DFT results

Task: estimate the r2SCAN result for ClGe2La3 (C2/m, No. 12).
Answer: volume per atom 29.9 Å^3/atom

Task: estimate the r2SCAN+D4 result for BrSTi (Pmmn, No. 59).
Answer: C*ab 5, L* colour parameter 56, CIELAB a* -3, b* -4, lowest plasma energy Ep over electric-field directions 0.16 eV and intermediate-to-maximum principal plasma frequency ratio 0.38

Q: What does Boltzmann equation in r2SCAN+rVV10 give for Ge2Te3 (R-3, No. 148) (temperature: 300) (remark: relaxed again to a volume 8% larger than its try's)?
A: The orientation-averaged phonon thermal conductivity at 300 K from r²SCAN Boltzmann transport calculations is 0.52 W m-1 K-1, the mode-averaged phonon linewidth normalized by frequency at 300 K in r2SCAN with van der Waals corrections is 3.6 % and the wave-like tunneling fraction of the lattice thermal conductivity at 300 K from the Boltzmann transport equation with r2SCAN is 19.44 %.

Task: estimate the rev-vdW-DF2 result for AsI2Th2 (R-3m, No. 166).
Answer: net spin moment 0.00 Bohr magnetons per atom

Task: estimate the r2SCAN result for a (210)-oriented surface of Nb4Pd5 (I4/mmm, No. 139).
Answer: surface energy γ 2.03 J m⁻²

Task: estimate the PBEsol result for Hf3N4Sr (P63/mmc, No. 194).
Answer: net spin moment 0.00 Bohr magnetons per atom

Task: estimate the r2SCAN+DMFT at 600 K with a fixed double counting, paramagnetic, with an assumed rate for phonons result for DyFe4B (P6/mmm).
Answer: S(600 K) from paramagnetic DMFT -2 μV/K

Q: What does HSE06 give for LaBiV2O8 (I-4m2)?
A: The E_f is -2.56 eV atom⁻¹.

Q: What does r2SCAN give for Al2B2CoFe2 (Cmmm, No. 65) (remark: the magnetic order is undecided)?
A: The net spin moment is 0.00 Bohr magnetons per atom.

Task: estimate the r2SCAN result for PW3 (I-42m, No. 121).
Answer: net spin moment 0.00 Bohr magnetons per atom

Q: What does r2SCAN give for CuMgO2 (Cmme, No. 67)?
A: The largest site-resolved magnetic moment is 0.55 Bohr magnetons, the volume magnetization μ0M is 0.00 T and the magnetic energy difference ΔE = E_other − EFM (lowest-energy other order) is -99 meV per magnetic atom.

Task: estimate the HSE06 result for InAl11O17 (P63/mmc).
Answer: E_f -3.01 eV atom⁻¹

Q: What does r2SCAN+rVV10 give for a (11-20)-oriented surface of S6Sb3Sc (R-3, No. 148)?
A: The surface energy γ is 0.25 J m⁻².

Q: What does r2SCAN give for a (10-12)-oriented surface of Lu2NS (P63/mmc, No. 194)?
A: The WF is 3.23 eV.

Q: What does G0W0@r2SCAN give for AlCOSc (P63mc, No. 186) (start: r²SCAN)?
A: The minimum direct gap from r²SCAN-based G₀W₀ is 3.76 eV and the difference between the direct and fundamental band gaps (G0W0 from r2SCAN) is 1.19 eV.

Q: What does r2SCAN+rVV10 give for O25P6Si5 (R-3, No. 148)?
A: The maximum acousto-optic figure of merit M2 for longitudinal waves is 0.65 10⁻¹⁵ s³/kg, the max. Brillouin FOM (n⁷p²/ρv) is 61.8 10⁻⁹ m² s/kg, the pressure dependence of the mean index of refraction d⟨n⟩/dP is 3.37 10⁻³ per GPa and the largest stress-optical coefficient is 2.65 per TPa.

Q: What does Boltzmann equation in r2SCAN give for GaO3Tm (P63cm, No. 185)?
A: The wave-like tunneling fraction of the lattice thermal conductivity at 300 K from the Boltzmann transport equation with r2SCAN is 3.97 %, the ratio of maximum to minimum directional lattice thermal conductivity at 300 K from the Boltzmann transport equation with the r2SCAN functional is 1.22, the lowest principal lattice thermal conductivity at 300 K from the phonon Boltzmann equation with r2SCAN force constants is 14.42 W m-1 K-1, the average relative linewidth ⟨Γ/ω⟩ at 300 K from the r2SCAN phonon Boltzmann equation is 1.92 % and the avg. lattice thermal conductivity (LTC) at 300 K with the r2SCAN meta-GGA is 15.5 W m-1 K-1.

Q: What does r2SCAN give for CMn4 (Pm-3m, No. 221)?
A: The bulk modulus K is 103 GPa.

Task: estimate the HSE06 result for Sr2InTaO6 (P21/c).
Answer: volume per atom 13.4 Å^3/atom
When it is measured, the volume is 13.35 Å³/atom (diffraction).

Task: estimate the HSE06 result for AlAu2BS4 (I-4, No. 82).
Answer: calculated smallest direct band-gap energy Eg,dir 2.20 eV

Q: What does r2SCAN+rVV10 give for a (102)-oriented surface of AgAl2CuTe4 (I-4, No. 82)?
A: The surface energy γ is 0.52 J m⁻².

Task: estimate the AMSET without the carriers' screening of phonons (r2SCAN's bands fitted to HSE06's, with spin-orbit coupling) result for kesterite-type Cu2SiTe4Zn.
Answer: Fröhlich scattering fraction for electrons in the impurity-free crystal at 300 K 85 %, n-type power factor anisotropy at 300 K (AMSET, best-axis peak over worst-axis value at the same doping) 1.4, n-type PF_max at 300 K (AMSET, best axis) 15.7 μW/(cm K²), electrical conductivity σ calculated with AMSET for 10¹⁹ cm⁻³ electron doping at 300 K 321 S/cm and μn from AMSET at 300 K and 10¹⁹ electrons/cm³ 201 cm²/Vs

Q: What does r2SCAN+rVV10 give for BaPdIn2 (Cmcm)?
A: The E_f is -0.69 eV atom⁻¹.

Task: estimate the Meep, on r2SCAN with the gap of HSE06 result for Mn3WO6 (R-3).
Answer: wire-grid extinction ratio (ER) at λ = 248 nm 11.5 dB and wire grid polarizer transmission (248 nm) 60 %